{"formula": "ordered TiSi₀.₅Ge₀.₅O₄", "sg": "Imm2, no. 44", "xc": "rigid-ion Morse (force field)", "average volume per atom [Å³ per atom]": 10}
{"formula": "Ga3AlP2As2", "sg": "Pmm2", "case": "+2% uniaxial strain along [001]", "xc": "GFN1-xTB (tight binding)", "average volume per atom [Å³ per atom]": 23}
{"formula": "Sn₂Sc₂O₇", "sg": "Fd3̄m, no. 227", "xc": "GGA-PBE", "remark": "doubtful: it includes the strain energy of another functional's geometry", "formation energy per atom [eV atom⁻¹]": -2.3}
{"formula": "half-Heusler NiScSb", "sg": "F4̄3m, no. 216", "xc": "PET-OMAD-S (machine-learned potential)", "Hill-averaged shear modulus GH [GPa]": 62.88, "aggregate Young's modulus Y (VRH) [GPa]": 158.0, "C11 [GPa]": 197.1, "C12 [GPa]": 63.73, "C44 [GPa]": 60.48, "ν_VRH": 0.257}
{"formula": "Al₄Ba", "sg": "I4/mmm, no. 139", "case": "under uniaxial strain of -1.5% in the [001] direction", "xc": "BLYP", "average volume per atom [Å³ per atom]": 25}
{"formula": "ordered Cd₀.₂₅Zn₀.₇₅S₀.₆₂₅Se₀.₃₇₅", "sg": "P3m1, no. 156", "xc": "GGA-PBEsol", "average volume per atom [Å³ per atom]": 22}
{"formula": "ordered Hf₀.₂Ti₀.₈Se₂", "sg": "P3̄m1, no. 164", "case": "+2.4% biaxial strain parallel to (0001), zero out-of-plane strain", "xc": "optB88-vdW", "DOS near EF (about ±0.4 eV) [states/eV per atom]": 0.279, "strain energy [meV atom⁻¹]": 11.26, "direction-averaged in-plane stress σip (positive for tension) [GPa]": 3.077}
{"formula": "CoPtSi", "sg": "F4̄3m, no. 216", "xc": "SevenNet-l3i5 (machine-learned potential)", "lowest Γ-point phonon frequency excluding acoustic modes (imaginary reported as negative) [cm⁻¹]": 173.2}
{"formula": "Zn₆SeS₂Te₃", "sg": "P31m, no. 157", "case": "-1.6% (0001) biaxial strain", "xc": "PET-OMat-S (machine-learned potential)", "lowest Γ-point phonon frequency excluding acoustic modes (imaginary reported as negative) [cm⁻¹]": 45.04}
{"formula": "IrNiSi4", "sg": "R-3m", "case": "at 2 GPa", "xc": "rev-vdW-DF2", "DOS near EF (about ±0.2 eV) [states/eV per atom]": 0.214}
{"formula": "Ba₂Ag₂PBi", "sg": "P6̄m2, no. 187", "case": "+1.5% biaxial strain parallel to (112̄0), zero out-of-plane strain", "xc": "GGA-PBEsol", "remark": "doubtful", "DOS near EF (about ±0.2 eV) [states/eV per atom]": 0.091, "strain energy [meV atom⁻¹]": 3.927}
{"formula": "rock-salt CsCl", "sg": "Fm-3m", "case": "at 4 GPa", "xc": "PBE+D3(BJ)", "average volume per atom [Å³ per atom]": 35, "experiment": "CsCl (Fm-3m) at ambient pressure: volume = 43.24 Å³/atom (diffraction)"}
{"formula": "HfSnS₂Te₂", "sg": "Pm, no. 6", "xc": "optB88-vdW", "average volume per atom [Å³ per atom]": 29}
{"formula": "Ni2GeSi", "sg": "Pmc21", "case": "+1% uniaxial strain along [001]", "xc": "GGA-PBE", "theoretical band gap [eV]": 0.0}
{"formula": "Ge", "sg": "I4/mmm, no. 139", "xc": "PET-OMAD-S (machine-learned potential)", "average volume per atom [Å³ per atom]": 24, "experiment": "Ge (Fd-3m): volume = 22.64 Å³/atom (298 K, diffraction)"}
{"formula": "Mo₂WTaP₄", "sg": "P3m1, no. 156", "xc": "GGA-PBEsol", "DOS near EF (about ±0.2 eV) [states/eV per atom]": 0.799}
{"formula": "Fe₄NiCo₃", "sg": "Im3̄m, no. 229", "case": "under uniaxial strain of -3% in the [001] direction", "xc": "GGA-PBE", "net magnetization [μB/atom]": 2.1}
{"formula": "ordered Ta₀.₅Nb₀.₅C", "sg": "P6̄m2, no. 187", "case": "in the unit cell of TaNbN₂", "xc": "GGA-PBEsol", "remark": "without LO-TO splitting", "highest optical phonon frequency at Γ [cm⁻¹]": 744}
{"formula": "PtSeTe", "sg": "P3m1, no. 156", "xc": "PET-OMat-S (machine-learned potential)", "remark": "doubtful: it includes the strain energy of another functional's geometry", "formation energy per atom [eV atom⁻¹]": -0.4}
{"formula": "ordered TlCl₀.₅I₀.₅", "case": "free-standing 2D crystal, strained +1.5% along both in-plane axes", "xc": "rSCAN", "remark": "doubtful", "EA [eV]": 2.7}
{"formula": "PdPtSe₂S₂", "sg": "P1̄, no. 2", "case": "under uniaxial strain of -2% in the [001] direction", "xc": "LDA", "remark": "doubtful: the gap is so narrow that the bands may be crossed or inverted", "theoretical band gap [eV]": 0.0}
{"formula": "NbLiO₃", "sg": "C2/m, no. 12", "case": "+2% (001) biaxial strain", "xc": "MACE-MPA-0+D3(BJ) (machine-learned potential)", "average volume per atom [Å³ per atom]": 12, "experiment": "unstrained NbLiO3 (R3c): volume = 10.62 Å³/atom (300 K, diffraction)"}
{"formula": "InPd₂", "sg": "P6₃/mmc, no. 194", "xc": "LDA", "average volume per atom [Å³ per atom]": 16}
{"formula": "Sn3Si", "sg": "P-4m2", "xc": "SevenNet-0 (machine-learned potential)", "formation energy per atom [eV atom⁻¹]": 0.1}